Within evGW0 from r2SCAN, KBeSb (P-6m2) is found to have a minimum direct band gap (evGW0) of 2.23 eV.

rhombohedral CsGeBr3 was studied in evGW0 from PBE, where its minimum direct band gap (evGW0) equals 2.15 eV.

Within evGW0 from r2SCAN, KGaI2Br2 (Cc) is found to have a minimum direct band gap (evGW0) of 6.02 eV.

Within evGW0 from r2SCAN, Ba2InNbO6 (Fm-3m) is found to have a minimum direct band gap (evGW0) of 5.82 eV.

CsBrCl4 (C2/m) was studied in evGW0 from r2SCAN, where its minimum direct band gap (evGW0) equals 5.21 eV.

BaTeI (P21/c) was studied in evGW0 from r2SCAN, where its minimum direct band gap (evGW0) equals 2.12 eV.

LiSbP2Se6 (R-3) was studied in evGW0 from r2SCAN, where its minimum direct band gap (evGW0) equals 2.47 eV.

Within evGW0 from r2SCAN, Sc2Ta4O2Se11 (P-1) is found to have a minimum direct band gap (evGW0) of 1.33 eV.

In experiments on ZnIn2S4 (hexagonal, P63mc), the band gap is 2.4 eV (powder, UV-vis diffuse reflectance). Within evGW0 from PBE, ZnIn2S4 (P3m1) is found to have a minimum direct band gap (evGW0) of 1.61 eV.

scheelite-type YAsO4 (I4_1/a) was studied in evGW0 from r2SCAN, where its minimum direct band gap (evGW0) equals 7.39 eV.

ScAlTa2O8 (Cm) was studied in evGW0 from r2SCAN, where its minimum direct band gap (evGW0) equals 7.02 eV.

Within evGW0 from PBE, (SCl2)(Br2) (Pmmn) is found to have a minimum direct band gap (evGW0) of 2.74 eV.

Na2TiO3 (C2/m) was studied in evGW0 from r2SCAN, where its minimum direct band gap (evGW0) equals 6.15 eV.

Within evGW0 from r2SCAN, KInO2 (I-42d) is found to have a minimum direct band gap (evGW0) of 4.05 eV.

KSrGaH6 (F-43m) was studied in evGW0 from r2SCAN, where its minimum direct band gap (evGW0) equals 4.99 eV.

CaNbO2N (Pmc2_1) was studied in evGW0 from r2SCAN, where its minimum direct band gap (evGW0) equals 3.33 eV.

When InPS4 (I-4) is measured, the band gap is 3.44 eV. InPS4 (I-4) was studied in evGW0 from PBE, where its minimum direct band gap (evGW0) equals 4.09 eV.

When ZnO (P63mc) is measured, the band gap is 3.35 eV (hexagonal). wurtzite ZnO (P6_3mc) was studied in evGW0 from r2SCAN, where its minimum direct band gap (evGW0) equals 3.25 eV.

When OsP4 (P-1) is measured, the band gap is 0.6 eV (h, triclinic, powder, 450 to 500 K, thermal gap, twice the resistivity activation energy, resistivity vs temperature). β-OsP4 (P-1) was studied in evGW0 from r2SCAN, where its minimum direct band gap (evGW0) equals 2.01 eV.